Calculated properties

Crystal  Space group  System  experimental value  Method  Calculated band gap [eV]
Ca2 Ga2 La1 Zn2  R-3m  (11-20) surface, t<sub>film</sub> = 6.6 Å  -  PBEsol  0.00
Al1 La3 Zn2  P4/mmm  (110) surface, t<sub>film</sub> = 7.8 Å  -  HSE06  0.00
Nb1 O6 Sn1 Ta1  Cm  (010) surface, t<sub>film</sub> = 7.7 Å  -  WC  2.77
delta-GaSe  -  sheet, 1L nanosheet  GaSe (P63mc): band gap = 3.5 eV (film, 1 layer, 77 K, scanning tunnelling spectroscopy)  PBEsol+D3(BJ)  2.31
Ge1 Pb3 Se6  Pm  -  -  rev-vdW-DF2  0.00
Bi2 Li3 Tb1  P-3m1  -  -  r²SCAN  0.00
Bi2 Pd1  Fm-3m  (110) surface, t<sub>film</sub> = 11.9 Å  bulk Bi2 Pd1 (C2/m): band gap = 0 eV (a metal, no gap)  r²SCAN  0.00
Co1 Ru7  P-6m2  -  -  LDA  0.00
Ni2 S3 Se1  P-3m1  sheet, 1L nanosheet  -  optB88-vdW  0.34
Mn3 Ni5 Pt2  Pmmm  -  -  HSE03  0.00
Co1 Sn1 Zn1  -  (100) film, ca. 10 Å thick, in the ordered crystal's own setting, outermost Co sites occupied by Cu  -  PBEsol  0.00
Ga1 N1 Zr2  R3m  (11-20) surface, t<sub>film</sub> = 4.8 Å  -  HSE06  0.00
As1 Bi2 Hg4 K1  P4/mmm  -  -  HSE06  0.00
Ga1 Mg3  P-6m2  (11-20) surface, t<sub>film</sub> = 6.4 Å  -  PBEsol  0.00
Cl1 Sb1 Sr4 Te2  I4/mmm  (100) surface, t<sub>film</sub> = 13.0 Å  -  PBEsol+D3(BJ)  1.47
pyrite-type CdSe<sub>2</sub>  -  -  -  HSE06@PBE  1.39